crystal; space group; system; theory; remark; calculated band gap [eV]; expt.
cubic Rb2ReCl6 (rubidium rhenium chloride); Fm-3m, #225; using the K2ReCl6 cell parameters; DFT (LDA); -; 0.52; -
triclinic C2H5PO2; P1, #1; at 4 gigapascals; DSH; -; 8.17; -
tetragonal Cl1 F1 Yb1; P4/nmm, #129; -; DFT-r2SCAN; "doubtful: two programs disagree under PBEsol; 4f levels left out"; 6.58; -
trigonal S2 Sn3 Te4; P3m1, #156; +3% [11-20] uniaxial strain; r2SCAN+D3(BJ); -; 0.00; -
orthorhombic zirconium(IV) silicate; Cmmm, #65; -; GW (G₀W₀@HSE06); -; 3.82; ZrSiO4 (phase not stated): band gap = 6.5 eV (approximate)
rhombohedral cobalt metastannate; R-3, #148; -3% [0001] uniaxial strain, lateral dimensions fixed; DFT-HSE06; -; 2.75; -
orthorhombic N2 O1 Ta1 Y1; Pmc21, #26; at 20 gigapascals; DFT (LDA); -; 0.78; N2 O1 Ta1 Y1 (alloy, Pnma) at ambient pressure: band gap = 2.1 eV (diffuse reflectance)
B2CSe; I-42d; on the lattice of B2CS; DD-RSH-CAM; -; 1.58; -
rhombohedral Au1 C1 N1 O1; R-3, #148; using the AgNCO cell parameters; rev-vdW-DF2; -; 1.68; -
trigonal Ba3ScRu2O9 (barium scandium ruthenium oxide); P-3m1, #164; -; DFT-HSE06; -; 0.00; -
tetragonal CdSnTe2 (cadmium tin telluride); P4/mmm, #123; using the PbSnTe2 cell parameters; DFT-HSE06; -; 0.00; -
orthorhombic cadmium metatitanate; Pnma, #62; -0.8% [001] uniaxial strain; M08-SO; -; 7.08; unstrained CdTiO3 (Pnma): band gap = 2.8 eV (powder, diffuse reflectance)
tetragonal Ba2Pd4Sn3Bi intermetallic; P-4m2, #115; -; DFT-HSE06; -; 0.00; -
orthorhombic FeAg2 intermetallic; Pnma, #62; using the FePd2 cell parameters; PBEsol+DMFT; -; 0.00; -
In3GaAl6As6Sb4; C2; +1% uniaxial strain along [100]; DFT-HSE06; -; 1.35; -
monoclinic SrAu2Se2 (strontium gold selenide); C2/c, #15; -; DFT-HSE06; -; 1.01; -
hexagonal Cs2NaBi intermetallic; P63/mmc, #194; -; DFT-HSE06; -; 0.54; -
orthorhombic strontium tin oxide; Pnma, #62; -; AM05; -; 2.06; band gap = 4.1 eV
MoMnAs; P-43m; +1.5% uniaxial strain along [110], other dimensions held; r2SCAN+SOC; -; 0.00; -
monoclinic Cd1 Hg1 Se1 Te4 Zn3; Pm, #6; +3% [010] uniaxial strain; DFT-HSE06; -; 0.74; -
2H delafossite silver aluminium oxide; -; -; DFT-HSE06; -; 2.92; AgAlO2 (Pna21): band gap = 2.95 eV (powder)
orthorhombic Cs2Na2HfS4 (cesium sodium hafnium sulfide); C222, #21; -; r2SCANh; -; 4.11; -
Ag2TeS; Cmc21; -; HSEsol; -; 0.00; -
tetragonal Mg4LaGa3 intermetallic; P4/mmm, #123; -; HISS; -; 0.00; -
monoclinic auric chloride; P21/c, #14; (001) biaxial strain, ε = +1%; DFT (LDA); -; 1.28; -
orthorhombic HfTi5Ga2O2 (hafnium titanium gallium oxide); Amm2, #38; -; HSE12s; -; 0.00; -
orthorhombic Al6 As1 Sb5; Pmm2, #25; -; M08-SO; -; 3.22; -
SnGeSi2O8; Pm; -; DFT-HSE06; -; 4.33; -
orthorhombic ZrAuSb (zirconium gold antimonide); Pnma, #62; -; DFT-r2SCAN; -; 0.00; -
Sc4AsS4; C2/m; +1.5% uniaxial strain along [100]; DFT-r2SCAN; -; 0.00; -
trigonal BaAl2Sn2O8 (barium aluminum tin oxide); P-3, #147; -; evGW0@PBEsol; -; 5.37; -
trigonal Mo1 S7 Sn3 Te1; P3m1, #156; -; DFT (LDA); -; 0.00; -